DFT results

We ran GW (G0W0@r²SCAN) on HgCdTeSe (I212121) (start: r²SCAN) and found that its calculated electronic band gap is 0.55 eV.
When HfBaN2 (P2_1/c, No. 14) is calculated with HSE06, the calculated electronic band gap is 2.58 eV. Measurements on HfBaN2 (P4/nmm) find a band gap of 2.17 eV (polycrystal, optical absorption edge).
We ran HSE06 on francium oxide (Fr2O) (Fd-3m, No. 227) and found that its calculated electronic band gap is 1.74 eV.
When TlAg8Mg16Ga7S32 (P-42m) is calculated with r²SCANh, the calculated electronic band gap is 2.93 eV.
When Au2BaO2 (I4_1/amd, No. 141) is calculated with HSE06, the calculated electronic band gap is 2.63 eV.
When V14Ge7C8 (P-6m2) is calculated with r²SCAN, the calculated electronic band gap is 0.00 eV.
When PaCu2RbS4 (C2/m, No. 12) is calculated with HSE06, the calculated electronic band gap is 1.90 eV.
When Be8BCl3F16 (Imm2) is calculated with HSE06, the calculated electronic band gap is 6.49 eV.
We ran r²SCAN+U+rVV10 on MnGe2O6 (P4_2/mnm, No. 136) and found that its calculated electronic band gap is 1.41 eV.
When Al2Cu2Si5Se6S4 (C2, No. 5) is calculated with HSE06, the calculated electronic band gap is 2.35 eV.
We ran r²SCAN on U2Pt2Sn (P42/mnm) and found that its calculated electronic band gap is 0.00 eV. Measurements on it find a band gap of 0 eV (a metal, no gap).
We ran r²SCAN on Cu2ThSrGe2N2 (P4mm, No. 99) and found that its calculated electronic band gap is 0.00 eV.
We ran HSE06 on TiSn2O6 (Pbcn) and found that its calculated electronic band gap is 4.41 eV.
When zircon-type gadolinium vanadate is calculated with HSE06, the calculated electronic band gap is 4.52 eV.
When Sn2MnO5 (Cc, No. 9) is calculated with HSE06, the calculated electronic band gap is 1.81 eV.
We ran HSE06+D3 on MoWSe4 (Pmma, No. 51) and found that its calculated electronic band gap is 1.30 eV. As measured, Mo0.5W0.5Se2 (monolayer, P63/mmc) has an optical gap of 1.57 eV (monolayer, 300 K, photoluminescence).